First-principles data

Formula & Space group & System & Theory & Remark & Highest zone-center phonon [cm⁻¹] & measured \\
\hline
CdMgO3Zn & P3m1 & biaxially strained by -0.5% in the (0001) plane & MACE-MPA-0 (machine-learned potential) & without LO-TO splitting & 574 & - \\
CdHg2Mg2Te5 & I-4m2 & - & MACE-MPA-0 (machine-learned potential) & without LO-TO splitting & 244 & - \\
O4SiZr & Cmmm & - & LDA+U & without LO-TO splitting & 853 & O4SiZr (zircon, tetragonal, I41/amd): highest zone-centre phonon 1008 cm⁻¹ (Raman spectroscopy) \\
K2O6SbTa & P4/mmm & - & r²SCAN & without LO-TO splitting & 822 & - \\
vacancy-ordered double perovskite Cs2TeCl6 & Fm-3m & +1% biaxial strain in the (001) plane & PBEsol & without LO-TO splitting & 277 & unstrained Cs2TeCl6 (Fm-3m): highest zone-centre phonon 286 cm⁻¹ (powder, Raman) \\
In2SeTe & R3m & - & LDA & without LO-TO splitting & 220 & - \\
SrGaGeH & P3m1 & +2% biaxial strain in the (10-10) plane, other dimensions held & PET-OMat-S+D3(BJ) (machine-learned potential) & without LO-TO splitting & 1127 & - \\
Mo4N3 & I4/mmm & - & SevenNet-0 (machine-learned potential) & without LO-TO splitting & 547 & - \\
Ag2AlLi & P4/mmm & - & PBE & without LO-TO splitting & 353 & - \\
AlN2Sc & P3m1 & using the GaAlN2 cell parameters & PBE & without LO-TO splitting & 757 & - \\
tetragonal perovskite O3PbTi & - & biaxially strained by -1% in the (001) plane & PBE & without LO-TO splitting & 750 & unstrained O3PbTi (tetragonal, P4mm): highest zone-centre phonon 794 cm⁻¹ (single crystal, A1(LO3) mode, Raman) \\
Cd2SeTe & P-4m2 & biaxially strained by +2% in the (001) plane & PET-MAD-S 1.6 (machine-learned potential) & without LO-TO splitting & 158 & - \\
GaP & - & - & GFN1-xTB (tight binding) & without LO-TO splitting & 300 & highest zone-centre phonon 367.3 cm⁻¹ (zinc blende, 300 K, Raman scattering) \\
InGaAl2O6 & Cm & - & MACE-MPA-0 (machine-learned potential) & without LO-TO splitting & 786 & - \\
BiINaNd & P4/mmm & - & MACE-MPA-0 (machine-learned potential) & without LO-TO splitting & 135 & - \\
mackinawite (FeS) & P4/nmm & - & LDA & without LO-TO splitting & 444 & - \\
AgCd & Pm-3m & - & PBE+D3 & without LO-TO splitting & 118 & - \\
alpha-Ti & P63/mmc & biaxially strained by -0.5% in the (0001) plane & MACE-MPA-0 (machine-learned potential) & without LO-TO splitting & 118 & - \\
anatase HfO2 & I41/amd & biaxially strained by -0.5% in the (001) plane & PBEsol & without LO-TO splitting & 669 & unstrained HfO2 (monoclinic, P21/c): highest zone-centre phonon 774 cm⁻¹ (highest Raman-active mode, Raman spectroscopy) \\
AlBa2O6Ta & Fm-3m & - & PBEsol & without LO-TO splitting & 776 & - \\
MoO6W & P4212 & - & MACE-MPA-0 (machine-learned potential) & without LO-TO splitting & 1028 & - \\
Al6Cu6Sc & Immm & - & PET-OMAD-S (machine-learned potential) & without LO-TO splitting & 357 & - \\
MgCuO2 & P-6m2 & - & vdW-DF-cx & without LO-TO splitting & 518 & - \\
CdZn2S2Se & I-4m2 & +1% uniaxial strain along [100] & PBEsol & without LO-TO splitting & 304 & - \\
CrIO & - & 2D slab & r²SCAN & not the ground state; without LO-TO splitting & 574 & - \\
Cu2Mg & Fd-3m & - & PET-OMat-S (machine-learned potential) & without LO-TO splitting & 305 & - \\
NaPSn & P4/nmm & - & MACE-MPA-0 (machine-learned potential) & without LO-TO splitting & 250 & - \\
Ta4W3 & R-3m & - & EAM (force field) & doubtful: it relaxed to a cell whose proportions differ from the given one's by over 8%; without LO-TO splitting & 153 & - \\
In2NbO8Sb & Cm & - & PBEsol & without LO-TO splitting & 885 & - \\
NiO & P42/mmc & +1% uniaxial strain along [100] & r²SCAN & without LO-TO splitting & 705 & unstrained NiO (R-3m): highest zone-centre phonon 398.6 cm⁻¹ (295 K, infrared reflectivity) \\
MnO3Sn & R3c & - & SevenNet-l3i5 (machine-learned potential) & without LO-TO splitting & 627 & - \\
AlRu & P-6m2 & using the AgAl cell parameters & PBE & without LO-TO splitting & 189 & - \\